Lattice constant c, by material and method

BaCuTeF (P4/nmm): calculated: DFT-r2SCAN 9.415 Å; PBE0 9.485 Å; DFT-PBE 9.516 Å; DFT-PBEsol 9.262 Å; DFT-HSE06 9.505 Å | measured: 9.371 Å (cell quoted from ICSD entry 245624)
Rh2LiSi2 (P4/mbm): calculated: DFT-r2SCAN 2.738 Å | measured: 2.746 Å (X-ray diffraction)
MnFeGe (P63/mmc): calculated: DFT-PBEsol 4.955 Å | measured: 5.223 Å (MnGeNi type, hexagonal); 5.224 Å (Ni2In type)
Na4OBr2 (I4/mmm): calculated: DFT (LDA) 14.51 Å; DFT-HSE06 14.95 Å; DFT-PBEsol 14.85 Å | measured: 14.908 Å (X-ray diffraction)